Task: estimate the rMS-RPBEl result for CrFe$_{3}$V$_{4}$ [P4/mmm].
Answer: average DOS within approximately ±0.2 eV of the Fermi level 0.878 states/eV per atom, spin polarisation near the Fermi level 49.55 % and highest spin magnetic moment among all atomic sites 1.249 Bohr magnetons

Task: estimate the PBEsol result for BiSc$_{4}$Se$_{3}$ [Cmmm].
Answer: average DOS within approximately ±0.4 eV of the Fermi level 0.517 states/eV per atom and ΔE vs. I4/mmm order -31.13 meV/atom

Task: estimate the PBEsol result for Co$_{2}$RhTi [P4/mmm] (remark: without LO-TO splitting).
Answer: top zone-centre optical mode 270 cm^-1

Task: estimate the LDA result for Mg2SnSiAs4 [I-4] (+2% biaxial strain in the (100) plane).
Answer: orientationally averaged effective hole mass (harmonic average) 0.186 m₀, strain-induced change in total energy 4.328 meV/atom and average in-plane stress (tensile positive) 1.431 GPa

Task: estimate the r2SCAN result for CoF$_{6}$W [R$\bar{3}$].
Answer: formation energy per atom -2.5 eV per atom

Q: What does r2SCAN give for NaClF [I4/mmm] (-1.6% biaxial strain in the (110) plane)?
A: The volume per atom is 17 A^3/atom.

Task: estimate the mBEEF result for L12 FePt$_{3}$ (+0.8% uniaxial strain along [111]) (remark: not the ground state).
Answer: volume per atom 14 A^3/atom
As measured, unstrained FePt3 (Pm-3m) has a volume of 14.42 Å³/atom (diffraction).

Q: What does PBEsol give for Bi$_{2}$Li$_{2}$Th [P$\bar{3}$m1]?
A: The orientationally averaged effective hole mass (harmonic average) is 0.259 m₀.